{"formula": "wurtzite GaP", "sg": "P63mc", "case": "(10-10) surface", "xc": "r2SCAN+rVV10", "semilocal electron affinity [eV]": 3.66, "semilocal ionisation energy [eV]": 5.39, "measured": "GaP (F-43m): electron affinity = 3.8 eV, ionisation energy = 5.86 eV"}
{"formula": "orthorhombic potassium carbide KC8", "sg": "Fddd", "xc": "DFT (r2SCAN)", "bulk modulus [GPa]": 111}
{"formula": "NiAs-type AlAs", "xc": "r2SCAN+rVV10", "energy of formation [eV/atom]": -0.3, "measured": "AlAs (cubic, F-43m): formation enthalpy = -116.3 kJ/mol (298 K)"}
{"formula": "rhombohedral NiS2O6F2", "sg": "R-3", "xc": "r2SCAN+U+rVV10", "exfoliation energy [meV/Å²]": 12.62}